PBEsol gives MoW2O9 (space group P-3m1, No. 164) a mean atomic volume of 14 Å^3/atom.
HSE03 predicts that BiSbSe2Te (space group R3m, No. 160) has a calculated energy band gap of 0.6 eV. In experiments on BiSbSe2Te (tetradymite solid solution, R-3m), the band gap is 0.3 eV (77 K, scanning tunneling spectroscopy).
PBE gives InNi6As (space group P4/mmm, No. 123) (biaxially strained by -1.5% in the (001) plane, cell otherwise fixed) (remark: doubtful) a N(E) within ~0.2 eV of EF of 0.605 states/eV per atom.
PBEsol predicts that Mg2AsCl (space group P3m1) (+2.4% biaxial strain in the (0001) plane) has a mean atomic volume of 24 Å^3/atom.
HSE06 gives Pb2RbCsI6 (space group P4/mmm, No. 123) (under 4.5 GPa pressure) a calculated energy band gap of 1.2 eV.
MACE-MPA-0 (machine-learned potential) predicts that B2NAs (space group R3m, No. 160) has a mean atomic volume of 10 Å^3/atom.
PBE+D3(BJ) predicts that WMoSe4 (space group P-3m1, No. 164) has a mean atomic volume of 20 Å^3/atom.
HSE06 gives ZnCdS2 (space group P3m1, No. 156) (+3% axial strain in the [11-20] direction) a calculated energy band gap of 2.4 eV.
r2SCAN predicts that Ca4SeTe3 (space group P-4m2, No. 115) has an E_f of -1.7 eV/atom.
PBE predicts that ZnTe (space group F-43m) has a length of lattice vector a of 6.177 Å, a D_calc of 5.439 g/cm^3 and an average nearest-neighbour interatomic distance of 2.675 Å. When it is measured, a = 6.088 Å and the density is 5.636 g/cm³ (zincblende).
HSE06@PBE predicts that Mo4Se3Te5 (space group P3m1, No. 156) has a calculated direct gap Eg,dir of 1.268 eV.
PBE gives cubic perovskite ZrSrO3 a length of lattice vector a of 4.165 Å, a D_calc of 5.214 g/cm^3, an average nearest-neighbour interatomic distance of 2.255 Å and a shortest interatomic distance involving Zr of 2.082 Å. Measurements on it find a = 4.154 Å (cubic perovskite) and a density of 5.48 g/cm³ (cubic, theoretical density).
PBEsol gives LaYO3 (space group P21/m) a mean atomic volume of 15 Å^3/atom.
PET-OMat-S (machine-learned potential) predicts that W3V (space group Cmmm, No. 65) has an isotropic shear modulus μ (Hill approximation) of 110.4 GPa, a Young's modulus (Voigt–Reuss–Hill average) of 290.9 GPa, a Poisson's ratio from the Hill-averaged bulk and shear moduli of 0.317, a longitudinal sound speed in the polycrystalline material of 5.058 km s⁻¹, a polycrystalline shear wave velocity of 2.618 km s⁻¹ and a θD^el of 349.8 K.
GW (G₀W₀@PBE) predicts that ScLaO3 (space group P3m1, No. 156) (under 12 GPa pressure) (remark: doubtful: the step to a band edge, which was taken from another method's bands, may not hold here) has a calculated energy band gap of 5.5 eV. In the lab, ScLaO3 (Pnma) at ambient pressure shows a band gap of 6.0 eV (onset of optical conductivity).
PBE predicts that TiSi (space group Cmmm, No. 65) (under biaxial strain of -1.5% in the (001) plane) has a N(E) within ~0.2 eV of EF of 0.544 states/eV per atom, a strain energy of 3.739 meV per atom and a direction-averaged in-plane stress σip (positive for tension) of -3.080 GPa.